Computed values

MS-B86bl gives SiSe2F5 (space group C2/m) (remark: doubtful: it includes the strain energy of another functional's geometry) an enthalpy of formation of -2.0 eV per atom.
MACE-MPA-0 (machine-learned potential) gives BaSrMnTeO6 (space group F-43m) (remark: not the ground state) a Voigt–Reuss–Hill shear modulus of 60.05 GPa, a VRH-averaged elastic modulus E of 153.8 GPa, a highest zone-center phonon frequency of the computed cell of 693.9 1/cm, a Voigt-Reuss-Hill Poisson ratio ν_VRH of 0.281, an aggregate compressional wave velocity V_P of 5.773 km s⁻¹ and a speed of sound (shear waves, polycrystal) of 3.187 km s⁻¹.
Experiment gives MoTe2 (P63/mmc) a volume of 24.96 Å³/atom (diffraction). r2SCAN+rVV10+SOC gives 2H-MoTe2 (space group P63/mmc) an average volume per atom of 26 A^3/atom.
LDA gives Y4Au3Li (space group P4/mmm) (+2.4% biaxial strain parallel to (001)) an average volume per atom of 23 A^3/atom.
r2SCANh gives Cs3Au2Br (space group Immm) (at 2 GPa) an average volume per atom of 42 A^3/atom.
r²SCAN predicts that V2SiMoC4 (space group P3m1) (ε_biax = -1.5% in the (0001) plane, all other strains zero) has a wavenumber of the lowest-lying optical phonon at the Brillouin zone centre (negative if imaginary) of 76.05 1/cm.
r²SCAN gives Pd3In (space group Pm-3m) (+1.6% uniaxial deformation along [110], cell otherwise fixed) an average nearest-neighbour interatomic distance of 2.828 Å, a shortest bond length from Pd to its first coordination sphere of 2.828 Å and a largest Pd–ligand distance in the first coordination shell of 2.873 Å.
GGA-PBEsol gives AuIn (space group C2/m) a volumetric mass density of 11.91 g/cm3, an average nearest-neighbour interatomic distance of 2.817 Å, a unit-cell parameter a of 6.183 Å, a b of 3.777 Å, a lattice constant c of 4.205 Å and an angle between the a and c axes of the conventional cell of 117.7 deg.
MACE-MPA-0 (machine-learned potential) predicts that Ca2AlAsO6 (space group Fm-3m) (remark: without LO-TO splitting) has a highest Γ-point phonon frequency of 821 1/cm.
r²SCAN gives rutile-type RuO2 (applied [110]–[001] shear of +5.4%) (remark: doubtful: the average over energy may be far from the value at the Fermi level itself, and can even change the other way) an electronic DOS in a window of about ±0.2 eV centered on the Fermi energy of 0.513 states/eV per atom.
GGA-PBEsol predicts that FrTl2NbSe3S (space group Cm) has a bulk modulus K of 19 GPa.
GGA-PBEsol gives Ag4Al (space group Immm) an electronic DOS in a window of about ±0.2 eV centered on the Fermi energy of 0.245 states/eV per atom, a Voigt–Reuss–Hill shear modulus of 32.56 GPa, a VRH-averaged elastic modulus E of 89.45 GPa, a Voigt-Reuss-Hill Poisson ratio ν_VRH of 0.373, an aggregate compressional wave velocity V_P of 4.159 km s⁻¹ and a speed of sound (shear waves, polycrystal) of 1.869 km s⁻¹.
vdW-DF2 gives Ag2CdGeSe3Te (space group Cm) (-0.8% biaxial strain in the (010) plane) a strain energy E_s of 0.708 meV atom⁻¹ and a mean in-plane stress (negative in compression) of -0.438 GPa.
r²SCAN predicts that Y2PtZn (space group Amm2) has an average volume per atom of 23 A^3/atom.
TPSS gives L10 NiPd a net magnetization of 0.5 μ_B/atom.
LDA gives Ga3AlSb2As2 (space group Fmm2) an enthalpy of formation of -0.2 eV per atom.
GGA-PBEsol predicts that FeAl (space group Imma) (at 4 GPa) has a net magnetization of 0.0 μ_B/atom.
MS1 predicts that Au3Cu (space group Pm-3m) (applied [110]–[001] shear of +1.2%) has a strain energy E_s of 0.039 meV atom⁻¹ and a τ_shear of 0.251 GPa.
HSE gives CaGaAlS4 (space group P4/nbm) a volumetric mass density of 2.837 g/cm3, an average nearest-neighbour interatomic distance of 2.368 Å, a unit-cell parameter a of 7.221 Å, a lattice constant c of 5.949 Å and a mean bond length between the Ca site and its 8 nearest neighbours of 3.048 Å.
HISS+SOC gives Nb2SiSb3 (space group P-4m2) an electronic DOS in a window of about ±0.2 eV centered on the Fermi energy of 0.223 states/eV per atom.
When unstrained CdS (wurtzite, P63mc) is measured, the band gap is 2.42 eV (at Γ). M06 predicts that greenockite (CdS) (+1.5% biaxial strain parallel to (0001)) has a calculated lowest direct band-gap energy E_dir of 2.604 eV.
HSE gives PdAg (space group Pm-3m) a calculated energy gap of 0.0 eV.
GGA-PBEsol gives full-Heusler Co2FeSn an electronic DOS in a window of about ±0.2 eV centered on the Fermi energy of 1.311 states/eV per atom, an avg. Fermi velocity v_F of 1.907 10⁵ m/s, a spin polarization P close to the Fermi level of -72.81 % and a maximum atom-resolved spin moment of 2.914 μ_B.
r2SCAN+rVV10 gives Y2Sc2GaN5 (space group Immm) an average volume per atom of 12 A^3/atom.
mBEEF predicts that K3Lu3Se2S4 (space group C2/m) has an energy relative to the composition-weighted average of KLuSe2 and KLuS2 in their P-3m1 forms of 6.386 meV atom⁻¹.
LDA gives W2SnP (space group P4mm) (remark: without LO-TO splitting) a highest Γ-point phonon frequency of 351 1/cm.
r²SCAN gives Ni6Zn2C (space group Fm-3m) an electronic DOS in a window of about ±0.2 eV centered on the Fermi energy of 0.178 states/eV per atom.
HISS gives Ag2HgGeS2Te2 (space group Fmm2) an average volume per atom of 27 A^3/atom.
r2SCAN+D3(BJ)-ATM gives KAg3SnSe4 (space group P-43m) a calculated lowest direct band-gap energy E_dir of 1.405 eV.
r²SCAN gives ZnAlPS (space group R3m) a harmonic average of the effective mass of holes over crystal directions of 0.387 m_0.
PET-OMat-S (machine-learned potential) gives PtAl4Si (space group P4/mmm) a Voigt–Reuss–Hill shear modulus of 37.50 GPa, a VRH-averaged elastic modulus E of 98.97 GPa, an elastic stiffness c11 of 151.8 GPa, an elastic stiffness c12 of 65.74 GPa, an elastic stiffness c13 of 69.62 GPa and an elastic stiffness c33 of 115.3 GPa.
PET-MAD-S 1.6+D3(BJ) (machine-learned potential) predicts that LaFBr2 (space group P63/mmc) (+1.5% uniaxial strain along [11-20], other dimensions held) has a strain energy E_s of 1.709 meV atom⁻¹ and a uniaxial stress σ (positive in tension) of 1.363 GPa.